Computed values

## Pd3Bi (Cmcm)
DFT-r2SCAN results
cell volume per atom: 17.3 Å3/atom

## triclinic P2Br3Cl4 (P-1, No. 2)
r2SCAN+D4 results
cell volume per atom: 31.8 Å3/atom

## monoclinic TiUO4 (C2/c, No. 15)
DFT-r2SCAN results
cell volume per atom: 12.2 Å3/atom

## tetragonal Al2MgSiAs4 (I-4, No. 82)
DFT-r2SCAN results
cell volume per atom: 23.1 Å3/atom

## rhombohedral silver bismuth selenide (R-3m, No. 166)
r2SCAN+rVV10 results
cell volume per atom: 24.4 Å3/atom
experimental value: volume = 24.77 Å³/atom (diffraction)

## NbAsTe (Immm)
r2SCAN+rVV10 results
cell volume per atom: 21.1 Å3/atom

## orthorhombic ZnPtCa (Pnma, No. 62)
DFT-r2SCAN results
cell volume per atom: 19.6 Å3/atom

## Cs3Co2Fe2O8 (C2)
r2SCAN+U results
cell volume per atom: 19.1 Å3/atom

## monoclinic LaPbBaI7 (C2/m, No. 12)
DFT-r2SCAN results
cell volume per atom: 68.6 Å3/atom

## half-Heusler ZnNiSb
DFT-r2SCAN results
cell volume per atom: 17.0 Å3/atom

## orthorhombic PdAgO3 (Cmmm, No. 65)
DFT-PBEsol results
cell volume per atom: 11.6 Å3/atom

## hexagonal PdCo (P-6m2, No. 187)
DFT-r2SCAN results
cell volume per atom: 13.1 Å3/atom

## NaAuSe (Cmcm)
r2SCAN+rVV10 results
cell volume per atom: 23.9 Å3/atom

## orthorhombic Fe3O2Br5 (Pmn21, No. 31)
r2SCAN+U+rVV10 results
cell volume per atom: 25.4 Å3/atom

## orthorhombic CdAcCsTe3 (Cmcm, No. 63)
DFT-r2SCAN results
cell volume per atom: 43.0 Å3/atom

## cubic GaMn7 (Im-3m, No. 229)
DFT-r2SCAN results
cell volume per atom: 14.8 Å3/atom

## Co2CrBr6 (Pc)
r2SCAN+U+rVV10 results
cell volume per atom: 24.5 Å3/atom

## orthorhombic Cd3Cs2GeAs4 (C222, No. 21)
r2SCAN+rVV10 results
cell volume per atom: 28.7 Å3/atom

## orthorhombic Mg2PN3 (Cmc21, No. 36)
DFT-PBE results
cell volume per atom: 11.1 Å3/atom
experimental value: volume = 10.87 Å³/atom (diffraction)

## U3As4 (R-3m)
DFT-PBE results
cell volume per atom: 26.3 Å3/atom

## monoclinic HfYO2N (Cm, No. 8)
DFT-r2SCAN results
cell volume per atom: 12.9 Å3/atom

## LiCrS2 (P-3m1)
DFT-r2SCAN results
cell volume per atom: 15.7 Å3/atom
experimental value: volume = 15.57 Å³/atom (diffraction)

## CaNi2Si (Pmma)
DFT-PBEsol results
cell volume per atom: 16.9 Å3/atom
experimental value: CaNi2Si (P63/mmc): volume = 17.16 Å³/atom (diffraction)

## monoclinic VMn7O12 (C2/c, No. 15)
r2SCAN+U results
cell volume per atom: 10.6 Å3/atom